First-principles data

- GdV2O4 (space group Fddd, orthorhombic): r²SCAN+U+rVV10 E_form -2.88 eV per atom
- defect chalcopyrite CdAl2Te4: r²SCAN+rVV10 E_form -0.55 eV per atom
- Ca32Ti7MoN32 (space group P1): DFT (PBEsol) E_form -1.22 eV per atom
- La2Zn5In (space group Cmcm): r2SCAN meta-GGA E_form -0.44 eV per atom
- TlSrCl3 (space group Cmcm, orthorhombic): r²SCAN+rVV10 E_form -2.21 eV per atom
- weberite-type Na2MgCrF7: r²SCAN+U E_form -3.29 eV per atom
- LaMg11Ni (space group C2/m, monoclinic): r2SCAN meta-GGA E_form -0.07 eV per atom
- Zr3C2 (space group C2/m, monoclinic): r2SCAN meta-GGA E_form -0.83 eV per atom
- Nb4SnC3 (space group P63/mmc): r2SCAN meta-GGA E_form -0.58 eV per atom
- ZrCuSi (space group Pnma): r2SCAN meta-GGA E_form -0.71 eV per atom
- Ta3S2 (space group I4/mmm): r²SCAN+rVV10 E_form -0.75 eV per atom
- CsC2N3 (space group Pbcm, orthorhombic): r2SCAN meta-GGA E_form -0.13 eV per atom
- LiLa8Zn7C8 (space group Cm, monoclinic): r2SCAN meta-GGA E_form -0.31 eV per atom
- Ag24SbP7Se32 (space group Cm, monoclinic): HSEsol E_form -0.18 eV per atom
- A15 V3As: r2SCAN meta-GGA E_form -0.53 eV per atom
- Nd2Sn2O7 (space group P21/c, monoclinic): r2SCAN meta-GGA E_form -2.59 eV per atom [expt.: Nd2Sn2O7 (Fd-3m): formation enthalpy = -3061 kJ/mol (drop solution calorimetry with the oxides' enthalpies)]
- Ba2InSbTe5 (space group Pnma, orthorhombic): r2SCAN meta-GGA E_form -1.13 eV per atom
- Cd32GaSe8S24 (space group Cm, monoclinic), no spin: r²SCAN+rVV10 E_form -0.72 eV per atom
- Ta2NiSe4 (space group P-3m1, trigonal): r²SCAN+rVV10 E_form -0.73 eV per atom
- Ag3AsS4 (space group Pmn21, orthorhombic): r²SCAN+rVV10 E_form -0.14 eV per atom
- Ca3Al2O6 (space group R-3m, rhombohedral): r2SCAN meta-GGA E_form -3.20 eV per atom [expt.: Ca3Al2O6 (Pa-3): formation enthalpy = -861 kcal/mol (298 K)]
- HfZr2Rh3 (space group Immm, orthorhombic): r²SCAN+rVV10 E_form -0.90 eV per atom
- In24GeSi23O72 (space group P312, trigonal): r2SCAN meta-GGA E_form -2.34 eV per atom
- Co2Sn13 (space group P-1): r2SCAN meta-GGA E_form 0.13 eV per atom
- Na2SnSe3 (space group P21/c, monoclinic): HSE06+D3 E_form -0.91 eV per atom
- LiPdBi2 (space group P-3m1, trigonal): r²SCAN+rVV10 E_form -0.36 eV per atom
- Hg8Zn7CrO16 (space group R-3m): r²SCANh E_form -1.00 eV per atom
- CeHf7O16 (space group P-1, triclinic): r2SCAN meta-GGA E_form -3.76 eV per atom
- BaCr2As2 (space group I4/mmm, tetragonal): r2SCAN meta-GGA E_form -0.74 eV per atom
- Sc3Sb2Se (space group P-3m1, trigonal): r²SCAN+rVV10 E_form -1.36 eV per atom
- Sr7Mg16CrP16 (space group C2/m): r²SCANh E_form -1.07 eV per atom
- Cd2GeP4 (space group Pnma): r2SCAN meta-GGA E_form -0.15 eV per atom